Formula  Symmetry  System  Functional  Result  measured
In$_{2}$Ga$_{2}$Se$_{3}$Te  P3m1, #156  under -3% of biaxial strain in the (0001) plane (on the ordered crystal's own axes)  PBE+D3(BJ)  lattice constant a 3.849 Å; lattice constant c 16.80 Å  -
Ta$_{2}$O$_{5}$  Cmmm, #65  niobium atom occupying a tantalum lattice site (NbTa), 1 in 8  LDA  lattice constant a 3.819 Å; lattice constant b 12.95 Å; lattice constant c 3.846 Å; mean distance from the doped site to its 6 nearest neighbours 1.981 Å; change in volume per atom -0.086 %  -
Ga2AlAs3  P3m1  Fe substituting for Ga (site 1 of 2), 1 in 8  r2SCAN  lattice constant a 4.013 Å; lattice constant c 9.801 Å; mean distance from the doped site to its 4 nearest neighbours 2.432 Å; change in volume per atom -0.057 %  -
GaAl$_{3}$O$_{6}$  R3, #146  germanium atom occupying an aluminum lattice site (GeAl) (site 2 of 3), 1 in 12  PBEsol  lattice constant a 4.870 Å; lattice constant c 13.18 Å; mean distance from the doped site to its 6 nearest neighbours 2.050 Å; change in volume per atom 1.975 %  -
SrNi$_{2}$As$_{2}$  I4/mmm, #139  under +3% of biaxial strain in the (001) plane (on the ordered crystal's own axes)  PBE  lattice constant a 4.279 Å; lattice constant c 10.16 Å  unstrained SrNi2As2 (ThCr2Si2-type tetragonal, I4/mmm): a = 4.137, c = 10.188 Å (single crystal, 124 K, single-crystal x-ray diffraction)
Ag$_{3}$PS$_{4}$  Pmn2$_{1}$, #31  -  PBEsol  lattice constant a 7.536 Å; lattice constant b 6.783 Å; lattice constant c 6.448 Å; density 4.865 g/cm³; mean distance to the nearest neighbour 2.220 Å; shortest distance between two atoms 2.055 Å  a = 7.638, b = 6.853, c = 6.498 Å (single crystal, 296 K, single-crystal XRD, on the paper's own axes)
Ni$_{4}$AuCuSn$_{2}$  R-3m, #166  iron atom occupying a nickel lattice site (FeNi) (next to 3 Au, 1 Cu, 6 Ni and 4 Sn), 1 in 16  PBEsol  lattice constant a 4.235 Å; lattice constant c 21.00 Å; mean distance from the doped site to its 14 nearest neighbours 2.804 Å; change in volume per atom 0.355 %  -
ZrSi$_{3}$O$_{8}$  Cmmm, #65  -  PBEsol  lattice constant a 6.025 Å; lattice constant b 6.301 Å; lattice constant c 5.719 Å; density 4.642 g/cm³; mean distance to the nearest neighbour 1.814 Å; shortest distance between two atoms 1.760 Å  -
SbI$_{3}$Cl$_{8}$  P-1, #2  oxygen atom occupying a chlorine lattice site (OCl) (site 2 of 4), 1 in 24  r2SCAN+D3(BJ)  lattice constant a 7.010 Å; lattice constant b 7.021 Å; lattice constant c 7.754 Å; mean distance from the doped site to its nearest neighbour 1.829 Å; change in volume per atom -1.557 %  -
ScBiFe$_{2}$O$_{6}$  R3, #146  aluminum atom occupying an iron lattice site (AlFe) (3-fold site), 1 in 8  PBE  lattice constant a 5.399 Å; lattice constant c 14.04 Å; mean distance from the doped site to its 3 nearest neighbours 1.872 Å; change in volume per atom -0.906 %  -
cubic TaC  -  -  PBE  lattice constant a 4.479 Å; density 14.27 g/cm³; mean distance to the nearest neighbour 2.239 Å; mean distance from Ta to its 6 nearest neighbours 2.239 Å  a = 4.456 Å, density 14.48 g/cm³ (fcc)
Al4Se3S  P3m1  Fe substituting for Al (site 2 of 4), 1 in 16  PBE+D3(BJ)  lattice constant a 3.702 Å; lattice constant c 15.81 Å; mean distance from the doped site to its 4 nearest neighbours 2.387 Å; change in volume per atom -1.225 %  -
W$_{3}$MoTe$_{8}$  P-6m2, #187  -  r2SCAN+rVV10  lattice constant a 3.540 Å; lattice constant c 28.41 Å  -
marcasite-type RuTe$_{2}$  -  -  PBE  lattice constant a 5.330 Å; lattice constant b 6.449 Å; lattice constant c 4.056 Å; density 8.487 g/cm³; mean distance to the nearest neighbour 2.642 Å; shortest distance between two atoms 2.642 Å  a = 5.292, b = 6.404, c = 4.012 Å (on the paper's own axes); RuTe2 (pyrite, Pa-3): density 9.066 g/cm³
MgZnSe$_{2}$  P3m1, #156  under -0.8% of biaxial strain in the (0001) plane  PBEsol  lattice constant a 4.053 Å; lattice constant c 6.752 Å  -
Fe$_{7}$Co  Im-3m, #229  gold atom occupying a cobalt lattice site (AuCo), 1 in 4  PBE  lattice constant a 5.736 Å; mean distance from the doped site to its 8 nearest neighbours 2.579 Å; change in volume per atom 2.838 %  -
K$_{2}$TaSbO$_{6}$  P4/mmm, #123  -  r2SCAN  lattice constant a 3.985 Å; lattice constant c 7.935 Å  -
MnNbSi$_{2}$  P2$_{1}$, #4  -  PBEsol  lattice constant a 4.751 Å; lattice constant b 4.806 Å; lattice constant c 4.772 Å; density 6.223 g/cm³; mean distance to the nearest neighbour 2.383 Å; β of the conventional cell 91.89 °  -
Ga$_{2}$SeS  P-6m2, #187  tin atom occupying a gallium lattice site (SnGa) (next to 1 Ga and 3 Se), 1 in 16  PBE+D3(BJ)  lattice constant a 3.717 Å; lattice constant c 15.62 Å; mean distance from the doped site to its 4 nearest neighbours 2.634 Å; change in volume per atom 1.034 %  -
Pb5S4Se  P-1  -  PBE  lattice constant a 4.279 Å; lattice constant b 7.402 Å; lattice constant c 9.575 Å; density 7.449 g/cm³; mean distance to the nearest neighbour 3.003 Å; mean distance from Se to its 6 nearest neighbours 3.079 Å  -
Ga$_{2}$AlSb$_{3}$  I-4m2, #119  -  r2SCAN  lattice constant a 4.361 Å; lattice constant c 18.36 Å; density 5.056 g/cm³; mean distance to the nearest neighbour 2.662 Å; shortest distance between two atoms 2.659 Å  -
CuPt-type InGaP$_{2}$  -  lead atom occupying a gallium lattice site (PbGa), under +1.5% of biaxial strain in the (0001) plane ({111} on the underlying cubic axes), 14.3% Pb  PBE  lattice constant a 4.114 Å; lattice constant c 20.01 Å; mean distance from the doped site to its 4 nearest neighbours 2.742 Å; change in volume per atom 1.128 %  -
MoReS$_{4}$  Cm, #8  -  PBE+D3(BJ)  lattice constant a 12.14 Å; lattice constant b 3.115 Å; lattice constant c 5.455 Å; density 6.685 g/cm³; mean distance to the nearest neighbour 2.385 Å; β of the conventional cell 98.69 °  -
Sn$_{4}$GeSi$_{3}$  Pm, #6  -  PBE  lattice constant a 7.460 Å; lattice constant b 4.288 Å; lattice constant c 7.520 Å; β of the conventional cell 109.5 °  -